Sc2GaAlAs4 in Amm2 by GW (G₀W₀@PBE) => calculated E_gap 1.36 eV
SrRhCoSi2 in I-4m2, (1 0 0) face, 4.0 Å film by HSE06 => calculated E_gap 0.00 eV
Mg2Sc3Ni2, film with its surfaces parallel to the (110) planes, about 11 Å thick (on the ordered crystal's own axes), with Li for the outermost Mg by r2SCAN => calculated E_gap 0.00 eV
Ga8N2As3PSb2 in C2 by PBEsol => calculated E_gap 0.37 eV
PtGeTe in Pca21, (1 0 0) face, 12.5 Å film by LDA => calculated E_gap 0.00 eV
K4ZnSb2 in R-3m, (11-20) face, 5.9 Å film by r²SCAN+rVV10 => calculated E_gap 0.93 eV
tungsten(IV) telluride (WTe2) in P-6m2, free-standing 2D crystal, 1 layer by vdW-DF-cx => calculated E_gap 1.13 eV; vs experiment: WTe2 (1T' monolayer, Pmn21): band gap = 0.06 eV (monolayer, film, ARPES)
YMnAu4 in P4/mmm, (1 1 0) face, 7.5 Å film by PBEsol+DMFT => calculated E_gap 0.00 eV
In3AlP3As in Amm2 by HSE06 => calculated E_gap 1.46 eV
ScIn2GaN4 in Cm, (0 1 0) face, 6.4 Å film by HSE06 => calculated E_gap 0.89 eV
Cs2TaBr6 in Fm-3m, (1 1 0) face, 11.3 Å film by HSE06 => calculated E_gap 0.00 eV
IrRhNi2Al4, film with its surfaces parallel to the (11-20) planes, about 8 Å thick ({110} on the underlying cubic axes), with Ag for the outermost Al by HSE06 => calculated E_gap 0.00 eV